Simulation summary

Within revPBE, Reuss's bound, as under hydrostatic pressure, thenardite-type cadmium orthosilicate is found to have a compression modulus of 88 GPa. Measurements on it find a bulk modulus of 119.5 GPa (by diffraction, on a single crystal).
orthorhombic YF3 (space group Pnma) was studied in r²SCANh, where its average volume per atom equals 11.9 Å3/atom. When it is measured, the volume is 11.96 Å³/atom (diffraction).
CdI2-type titanium dichloride (space group P-3m1, No. 164) was studied in r2SCAN, where its theoretical band gap equals 0.82 eV.
Within B3LYP, Y-211 (Y211) is found to have a lattice parameter a of 12.255 Å, a cell length b of 5.705 Å and a unit-cell parameter c of 7.272 Å. In the lab, BaY2CuO5 (Pnma) shows a = 12.179, b = 5.659, c = 7.133 Å (diffraction, on the paper's own axes).
Within LDA, KH (space group Fm-3m) is found to have a lattice parameter a of 5.470 Å. Experiment gives KH (Fm-3m) a = 5.708 Å (fcc).
B2 TiFe was studied in revTPSS, where its lattice parameter a equals 2.923 Å. In experiments on it, a = 2.978 Å (295 K, powder X-ray diffraction).
Within DD-RSH-CAM with spin-orbit coupling, Rb3Ta2AsS11 (space group Cc) (on the r2SCAN+rVV10 structure) is found to have a theoretical band gap of 3.44 eV. When it is measured, the optical gap is 2.21 eV (powder, electronic absorption spectroscopy).
lorandite (TlAsS₂) was studied in r2SCAN, where its cohesive energy E_coh equals 3.03 eV per atom.
Li₃Al₂ (space group R-3m, No. 166) was studied in PET-OMat (a learned potential that was trained on PBE), at its own relaxed structure and not DFT's, where its average volume per atom equals 16.1 Å3/atom.
Within G0W0@r²SCAN, potassium trihydrogen selenite (space group Pbcn, No. 60) (on the r2SCAN+rVV10 structure) is found to have a theoretical smallest direct gap of 7.62 eV. Experimentally, it has an optical gap of 4.9 eV (single crystal, 298 K, approximate value, optical absorption edge).
Within PBEsol, In4Te3 (space group Pnnm) is found to have an average volume per atom of 31.1 Å3/atom. In experiments on it, the volume is 31.62 Å³/atom (diffraction).
Within optB88-vdW, full-Heusler Ru₂TiSn is found to have an average volume per atom of 15.5 Å3/atom.
Within vdW-DF3-opt2, PbTaSe2 (space group P-6m2) is found to have a magnetization M of 0.00 μ_B/atom.
rock-salt LiBr (space group Fm-3m) was studied in PET-MAD (a learned potential that was trained on r²SCAN), at its own relaxed structure and not DFT's, where its average volume per atom equals 20.4 Å3/atom. As measured, it has a volume of 20.81 Å³/atom (diffraction).
α-tin monoselenide (space group Pnma, No. 62) (on the r2SCAN+rVV10 structure) was studied in HSE06, where its theoretical smallest direct gap equals 1.30 eV. When it is measured, the smallest direct gap is 1.05 eV (orthorhombic layered Pmcn, 300 K, polarised white-light reflection/transmission).
Within RPBE, clinopyroxene calcium magnesium metasilicate (remark: of the electrons alone, at long wavelengths) is found to have an index of refraction (n) of 1.72 and a birefringence Δn of 0.0422. Experiment gives it a refractive index of 1.695 (powder, white light) and a size of the birefringence of 0.029 (diopside, single crystal, natural gem material).
NaBa2Cu3S5 (space group C2/m) was studied in HSE06+D3, where its lattice parameter a equals 16.245 Å, its cell length b equals 5.415 Å, its unit-cell parameter c equals 10.205 Å and its unit cell parameter beta equals 98.48 °.
Within LAK, manganese bromide (space group P-3m1, No. 164) is found to have a lattice parameter a of 3.924 Å and a unit-cell parameter c of 6.292 Å. In the lab, it shows a = 3.868 Å (CdI2 type).
dicalcium nitride (space group R-3m, No. 166) was studied in B3LYP, where its average volume per atom equals 24.5 Å3/atom. In the lab, Ca2N (R-3m) shows a volume of 24.02 Å³/atom (298 K, diffraction).
Within PET-OMat, harmonic, on a structure that the potential relaxed and DFT didn't, covellite CuS (space group P63/mmc) (remark: without LO-TO splitting) is found to have a highest Γ-point phonon frequency of 428 1/cm. Experimentally, CuS (hexagonal, P63/mmc) has a highest zone-centre phonon of 474 cm⁻¹ (film, Raman spectroscopy).
NaCl-type barium monoxide was studied in HSE06+D3 (remark: without LO-TO splitting), where its highest Γ-point phonon frequency equals 119 1/cm. Measurements on it find a highest zone-centre phonon of 146 cm⁻¹ (infrared TO mode).
Within PBE, rock-salt KCl (space group Fm-3m) (remark: without LO-TO splitting) is found to have a highest Γ-point phonon frequency of 126 1/cm. As measured, it has a highest zone-centre phonon of 145.4 cm⁻¹.
Within B3LYP, IrSn₂ (space group Fm-3m, No. 225) is found to have a lattice parameter a of 6.447 Å. In experiments on it, a = 6.34 Å (fluorite, 298 K).
Nb₂AlC MAX phase (space group P6₃/mmc, No. 194) was studied in r²SCAN+rVV10, where its cohesive energy E_coh equals 6.85 eV per atom.
KB3O5 (space group P21/c) was studied in BLYP, where its average volume per atom equals 13.0 Å3/atom.
zirconium silicon sulfide (space group P4/nmm, No. 129) was studied in OFR2 (remark: without LO-TO splitting), where its highest Γ-point phonon frequency equals 345 1/cm. In experiments on ZrSiS (P4/nmm), the highest zone-centre phonon is 347 cm⁻¹ (tetragonal PbFCl-type, single crystal, 300 K, Raman spectroscopy).
Within r²SCAN+rVV10, celestine (strontium sulfate) (space group Pnma, No. 62) is found to have a heat of formation of -2.49 eV per atom. Experimentally, it has a formation enthalpy of -346.5 kcal/mol (298 K, precipitate).
Within revTPSS, full-Heusler Co₂FeSi is found to have an average volume per atom of 10.7 Å3/atom.
B33 ZrNi (space group Cmcm) was studied in HSEsol, where its average volume per atom equals 16.0 Å3/atom. Measurements on ZrNi (Cmcm) find a volume of 16.65 Å³/atom (diffraction).
orthorhombic cadmium orthostannate was studied in LAK, where its heat of formation equals -1.60 eV per atom.
Within HSE06+D3, scheelite-type gadolinium lithium fluoride is found to have a second-order elastic constant C33 of 164 GPa, a second-order elastic constant C44 of 39.4 GPa and a second-order elastic constant C66 of 26.6 GPa.
HgCl (space group I4/mmm) was studied in r²SCAN0, where its average volume per atom equals 28.4 Å3/atom. In the lab, it shows a volume of 27.35 Å³/atom (diffraction).